| crystal | space group | system | measured | method | remark | top optical phonon [cm-1] |
|---|---|---|---|---|---|---|
| ω-Ti | - | under uniaxial strain of -2.4% in the [1-100] direction | - | PET-MAD-S 1.6 (machine-learned potential) | without LO-TO splitting | 217 |
| VCu3 | Fm-3m | - | - | HSE06 | without LO-TO splitting | 264 |
| F2S2SbSc | Pmn2_1 | - | - | HSE06+D3(BJ) | without LO-TO splitting | 564 |
| CsMg4P3 | P4/mmm | - | - | PBEsol | without LO-TO splitting | 358 |
| hexagonal diamond Si | - | biaxial ε∥ = -1%, (11-20) plane | unstrained Si (4-layer polytype, P63/mmc): highest zone-centre phonon 516 cm⁻¹ (powder, Raman at room temperature) | spline MEAM (force field) | without LO-TO splitting | 517 |
| InMgRh2 | Fm-3m | - | - | MACE-MPA-0 (machine-learned potential) | without LO-TO splitting | 253 |
| Pd3Si2 | R-3m | biaxial ε∥ = +2.4%, (0001) plane | - | PBEsol | without LO-TO splitting | 377 |
| BaO4Sr3 | Pm-3m | 4 GPa | - | PBEsol | without LO-TO splitting | 307 |
| KSnFI2 | P21/m | +1.5% biaxial strain in the (001) plane | - | rVV10 | without LO-TO splitting | 369 |
| Ba2OTe | P4/nmm | - | - | r2SCAN | without LO-TO splitting | 372 |
| BCo | P-6m2 | - | - | PBEsol | without LO-TO splitting | 583 |
| orthorhombic CKN | Pmmn | - | - | r2SCAN | without LO-TO splitting | 2165 |
| NbZn2 | Immm | keeping the NbPd2 lattice | - | HSE06 | without LO-TO splitting | 223 |
| Ni3Si3Ti2Zr | P3m1 | - | - | r2SCAN | without LO-TO splitting | 359 |
| cubic antiperovskite Ba3OSn | - | - | - | LDA | without LO-TO splitting | 188 |
| AgInIrZr | F-43m | - | - | r2SCAN | without LO-TO splitting | 176 |
| zinc-blende SeZn | F-43m | under uniaxial strain of +1.5% in the [110] direction | unstrained SeZn (zinc blende, F-43m): highest zone-centre phonon 205 cm⁻¹ (powder, 300 K, Raman scattering) | PBEsol | without LO-TO splitting | 208 |
| AgAl2NiTi2 | P-6m2 | - | - | PBEsol | without LO-TO splitting | 348 |
| Au2BaMgZn | I-4m2 | - | - | HSE06 | without LO-TO splitting | 222 |
| OSc6Zn2 | Fm-3m | - | - | HSE06 | without LO-TO splitting | 419 |
| Co2CuNi3 | P-3m1 | keeping the Ti3Co2Cu lattice | - | PET-OMat-S (machine-learned potential) | without LO-TO splitting | 181 |
| InS3Si | P-31m | biaxial ε∥ = +0.5%, (0001) plane | - | vdW-DF3-opt2 | without LO-TO splitting | 564 |
| InAl2B2As5 | R3m | - | - | MACE-MPA-0 (machine-learned potential) | without LO-TO splitting | 444 |
| Al2B2GaN5 | Imm2 | - | - | r2SCAN | without LO-TO splitting | 999 |